When AuZr2 (I4/mmm) is measured, the volume is 20.52 Å³/atom (diffraction). SevenNet-0 (machine-learned potential) predicts that AuZr2 in I4/mmm has a cell volume per atom of 21.4 Å³/atom.
PBE+U predicts that ordered MgZr0.5Ti0.5O3 in I4/m has an electron effective mass of 0.35 m_0.
GGA-PBEsol predicts that NiSc in Pm-3m (biaxial ε_∥ = +1.5%, (001) plane) (remark: without LO-TO splitting) has an ω_max(Γ) of 196 cm^-1.
PET-OMat-S (machine-learned potential) gives TaRuIrCo in Pmmm (+1.6% uniaxial deformation along [100]) an E(ε) − E(0) of 2.412 meV/atom and a σ_uniaxial (tensile > 0) of 3.498 GPa.